{"formula": "HgSb4S8", "sg": "C2/c", "case": "on the r2SCAN+rVV10 structure", "xc": "DFT (r2SCAN)", "remark": "of the electrons alone, at long wavelengths", "refractive index n": 3.20, "birefringence Δn": 0.653}
{"formula": "tungsten tetrachloride (WCl4)", "sg": "#12", "xc": "DFT (r2SCAN)", "a-axis length [angstrom]": 12.195, "b [angstrom]": 6.461, "length of lattice vector c [angstrom]": 8.294, "∠(a, c) [degrees]": 130.82, "observed": "a = 11.782, b = 6.475, c = 8.062 Å (single crystal, single-crystal X-ray diffraction, on the paper's own axes)"}
{"formula": "orthorhombic lithium copper vanadate", "xc": "r2SCAN+D4", "spin moment at the Cu site [μB]": 0.67, "observed": "ordered moment = 0.31 μB (orthorhombically distorted inverse spinel, single crystal, for Cu, elastic neutron diffraction)"}
{"formula": "Ba6BiB3S12", "sg": "#14", "xc": "r2SCAN0", "computed band gap Eg [eV]": 4.43}
{"formula": "trirutile nickel tantalate", "xc": "revPBE+D3", "remark": "D3 may have made this false", "electronic contribution to the dielectric constant": 6.52}
{"formula": "α-bismuth(III) selenide", "xc": "SCAN", "V/N [Å^3/atom]": 29.7, "observed": "volume = 28.38 Å³/atom (diffraction)"}
{"formula": "iron orthotitanate (Fe2TiO4)", "sg": "#74", "xc": "B3LYP", "computed direct gap Eg^dir [eV]": 1.75, "observed": "Fe2TiO4 (Fd-3m): band gap = 2.12 eV"}
{"formula": "Ba3Gd2P4S16", "sg": "#60", "xc": "r2SCAN0", "remark": "in its own antiferromagnetic order", "net spin moment [μB/atom]": 0.00}
{"formula": "MoSi2-type Hf2Cu", "sg": "I4/mmm", "xc": "PET-MAD (a learned potential that was trained on r2SCAN), at its own relaxed structure and not DFT's", "formation energy from the elements [eV per atom]": -0.15}
{"formula": "crednerite (CuMnO2)", "xc": "RPBE", "formation energy from the elements [eV per atom]": -1.14}
{"formula": "wurtz-kesterite Li2ZnSnSe4", "case": "on the r2SCAN structure", "xc": "QSGW", "computed direct gap Eg^dir [eV]": 3.63, "observed": "band gap = 2.0 eV (powder, diffuse reflectance)"}
{"formula": "potassium red bronze (KMo3O9)", "xc": "BEEF-vdW", "V/N [Å^3/atom]": 14.8, "observed": "volume = 13.59 Å³/atom (diffraction)"}